We ran SevenNet-l3i5 (machine-learned potential) on SnInAg9Sb [P4mm] and found that its c44 is 9.45 GPa, its νH is 0.434, its longitudinal sound velocity vl (polycrystalline) is 3.108 km/s, its polycrystalline transverse sound velocity is 1.061 km/s and its θD from the mean sound velocity is 133.3 K.
When Bi4Au2YSm [P4mm] is calculated with MACE-MPA-0 (machine-learned potential), the c44 is 16.78 GPa.
We ran PET-OMat-S (machine-learned potential) on Ni2Pt3Mn5 [P4/mmm] and found that its c44 is 92.91 GPa, its νH is 0.318, its longitudinal sound velocity vl (polycrystalline) is 4.429 km/s, its polycrystalline transverse sound velocity is 2.289 km/s and its θD from the mean sound velocity is 317.3 K.
When TaTi2MoCN3 [P3m1] is calculated with SevenNet-l3i5 (machine-learned potential), the c44 is 57.58 GPa.
We ran MACE-MPA-0 (machine-learned potential) on AgMo [R-3m] and found that its c44 is 33.81 GPa, its νH is 0.420, its longitudinal sound velocity vl (polycrystalline) is 4.219 km/s, its polycrystalline transverse sound velocity is 1.564 km/s and its θD from the mean sound velocity is 207.8 K.
When Al3ScO6 [R3] is calculated with SevenNet-0 (machine-learned potential), the c44 is 104.3 GPa, the νH is 0.277, the longitudinal sound velocity vl (polycrystalline) is 9.413 km/s, the polycrystalline transverse sound velocity is 5.232 km/s and the θD from the mean sound velocity is 820.5 K.
When CoFeCaSb2 [I-4m2] is calculated with PET-OMat-S (machine-learned potential) (remark: not the ground state), the c44 is 31.41 GPa.
We ran SevenNet-l3i5 (machine-learned potential) on CoIrRu [P3m1] and found that its c44 is 87.74 GPa.
When ZnHgCdSe3 [P3m1] is calculated with PET-OMat-S+D3(BJ) (machine-learned potential), the c44 is 14.58 GPa, the νH is 0.354, the longitudinal sound velocity vl (polycrystalline) is 3.408 km/s, the polycrystalline transverse sound velocity is 1.619 km/s and the θD from the mean sound velocity is 181.0 K.
We ran rigid-ion Morse (force field) on akimotoite (MgSiO3) [R-3] and found that its c44 is 64.22 GPa, its νH is 0.322, its longitudinal sound velocity vl (polycrystalline) is 9.003 km/s, its polycrystalline transverse sound velocity is 4.617 km/s and its θD from the mean sound velocity is 733.3 K. In experiments on MgSiO3 (R-3), the C44 is 104 GPa (single crystal, Brillouin spectroscopy at room conditions), the Poisson's ratio is 0.24 (akimotoite), the longitudinal speed of sound is 10.1 km/s (ilmenite, 298 K, isotropic average from elastic moduli), the transverse speed of sound is 5.89 km/s (ilmenite, 298 K, isotropic average from elastic moduli) and the Debye temperature is 943 K (ilmenite, from elastic constants, from room-temperature mean sound velocity).
We ran GFN1-xTB (tight binding) on Ga2PAs [P3m1] (lattice fixed to that of In2PAs) and found that its c44 is 23.49 GPa, its νH is 0.141, its longitudinal sound velocity vl (polycrystalline) is 4.093 km/s, its polycrystalline transverse sound velocity is 2.645 km/s and its θD from the mean sound velocity is 287.2 K.
When Hg3S2Se [P3m1] is calculated with DFT-PBEsol, the c44 is 12.98 GPa, the νH is 0.378, the longitudinal sound velocity vl (polycrystalline) is 3.151 km/s, the polycrystalline transverse sound velocity is 1.398 km/s and the θD from the mean sound velocity is 157.2 K.